Calculated properties

Calculations on rhombohedral CaZnTeS (space group R3m) with r²SCAN yield a r2SCAN high-frequency relative permittivity of 5.29.
Calculations on Ba2TiOF6 (space group Cc) with r²SCAN yield a r2SCAN high-frequency relative permittivity of 2.69.
Calculations on NaLa2TaO6 (space group P21/c) with r²SCAN yield a r2SCAN high-frequency relative permittivity of 4.22.
Calculations on rutile GeO2 (space group P4_2/mnm) with r²SCAN yield a r2SCAN high-frequency relative permittivity of 4.01. In experiments on GeO2 (P42/mnm), the electronic permittivity is 4.1 (in the basal plane).
With r²SCAN, we obtain for NdScO3 (space group Pnma) a r2SCAN high-frequency relative permittivity of 4.53.
Calculations on monoclinic HgZn2S3 (space group Cc) with r²SCAN yield a r2SCAN high-frequency relative permittivity of 6.39.
Calculations on chalcopyrite MgSiAs2 with r²SCAN yield a r2SCAN high-frequency relative permittivity of 8.66.
With r²SCAN, we obtain for orthorhombic HgSnS3 (space group C222_1) a r2SCAN high-frequency relative permittivity of 6.11.